Calculated properties

## IrCu (P4/mmm)
PET-OMat-S (machine-learned potential) results
G_VRH: 65.90 GPa
Hill-averaged Young's modulus: 179.5 GPa
stiffness matrix element C11: 319.2 GPa
stiffness matrix element C12: 188.3 GPa
stiffness matrix element C13: 187.3 GPa
stiffness matrix element C33: 228.2 GPa

## YTaO4 (C2/m), -1% uniaxial strain along [100]
DFT-PBE results
lattice parameter along the a axis: 13.44 Å
b: 4.007 Å
c-axis length: 7.188 Å
density ρ: 5.971 g/cm3
⟨dNN⟩: 1.982 Å
minimum first-shell distance around Ta: 1.846 Å
lab value: unstrained YTaO4 (phase not stated): density 7.5 g/cm³ (Nb-activated phosphor)

## MoCoNi (I4mm)
MACE-MPA-0 (machine-learned potential) results
lowest ω_opt(Γ) (< 0 if imaginary): 118.8 cm^-1

## YLuAl2O6 (P-3m1)
DFT-r2SCAN results
calculated bandgap: 4.25 eV

## rocksalt HfN
DFT-PBEsol results
Debye temperature from elastic constants: 512.4 K
lab value: Debye temperature 421 K (B1, calorimetric, computed per mole of metal atoms only, low-temperature specific heat)

## CoNi2B3 (Amm2), +3% biaxial strain in the (001) plane
SevenNet-l3i5 (machine-learned potential) results
volume per atom: 8.2 Å^3/atom

## MoN (P6_3mc)
MACE-MPA-0 (machine-learned potential) results
formation energy per atom: -0.21 eV atom⁻¹
lab value: MoN (phase not stated): formation enthalpy -17 kcal/mol

## ordered BeSe0.25S0.75 (P-43m)
revPBE+D3(BJ) results
volume per atom: 14.4 Å^3/atom

## In4GaAlN6 (P3m1), +1% uniaxial strain along [11-20]
PET-OMat-S (machine-learned potential) results
volume per atom: 14.5 Å^3/atom

## PbSi5N8 (R-3m)
HSE06@PBE results
calculated minimum direct band gap: 2.314 eV

## ordered Si2.5Ge0.5Sb4 (Pm)
DFT (LDA) results
calculated bandgap: 0.00 eV

## VO2 (P4_2/mnm), on the lattice of SnO2
DFT (LDA) results
net magnetization: 0.33 μB per atom

## Zn4As2S (P4/mmm)
PET-OMat-S (machine-learned potential) results
remark: without LO-TO splitting
top zone-centre optical mode: 231 cm^-1

## GaVC2 (P3m1), +2% biaxial strain in the (0001) plane
PET-OMAD-S (machine-learned potential) results
strain-induced change in total energy: 8.439 meV atom⁻¹
mean biaxial stress (tension positive): 5.486 GPa

## Hg3S2Te (C2), +1.2% biaxial strain in the (100) plane
PBE+D3 results
strain-induced change in total energy: 1.173 meV atom⁻¹
mean biaxial stress (tension positive): 0.550 GPa

## ordered Sn0.5Ge0.5N (Ima2), +1.5% biaxial strain in the (010) plane
PBE0@PBE results
calculated bandgap: 2.11 eV

## CdPbSSe (R3m)
PET-OMat-S (machine-learned potential) results
remark: without LO-TO splitting
top zone-centre optical mode: 245 cm^-1

## SnZrSe4 (P-3m1)
PET-MAD-S 1.6 (machine-learned potential) results
remark: doubtful: it includes the strain energy of another functional's geometry
formation energy per atom: -0.98 eV atom⁻¹

## GeSb2Te4 (I-4m2)
rev-vdW-DF2 results
formation energy per atom: 0.00 eV atom⁻¹
lab value: GeSb2Te4 (phase not stated): formation enthalpy -92 kJ/mol

## clinopyroxene MgGeO3 (C2/c)
PBE0@PBE results
calculated minimum direct band gap: 5.412 eV
lab value: MgGeO3 (Pbca): optical gap 5.68 eV (polycrystal, 295 K, diffuse reflectance)

## LiC (Immm), -1.5% uniaxial strain along [001]
DFT-PBE results
lattice parameter along the a axis: 3.642 Å
b: 4.852 Å
c-axis length: 5.305 Å
density ρ: 1.343 g/cm3
⟨dNN⟩: 1.729 Å
minimum first-shell distance around Li: 2.199 Å
lab value: LiC (Immm): a = 3.656, b = 4.834, c = 5.442 Å (single crystal, powder X-ray diffraction, on the paper's own axes); unstrained LiC (orthorhombic, Immm): density 1.3 g/cm³

## RuVO3 (R3c)
DFT-PBE results
net magnetization: 0.20 μB per atom

## SnGeBi4Te8, sheet
DFT (LDA) results
hole eff. mass (directional harmonic avg.): 0.563 m_e

## Y3Fe4Zn4 (I-43m)
DFT-PBE results
volume per atom: 18.6 Å^3/atom